Computed values

Crystal, Space group, Method, Calculated minimum direct band gap [eV], experiment
CaF2, Pn-3m, r²SCAN, 6.78, CaF2 (Fm-3m): smallest direct gap 12.1 eV (far-UV reflectance)
TlInSiF6, Fm-3m, HSE, 4.85, -
ZnAl2SnO5, I4mm, r²SCAN+rVV10, 3.12, -
CoSbF6, R-3, r²SCAN+U+rVV10, 3.90, -
Li3Y2InF12, P2/c, HSE, 6.94, -
Mn5Fe2S8, Cm, HSE, 2.00, -
YMoSbO7, P-1, r²SCAN+rVV10, 2.69, -
kesterite CZGS, I-4, HSE, 1.91, "band gap 2.07 eV (300 K, optical transmission)"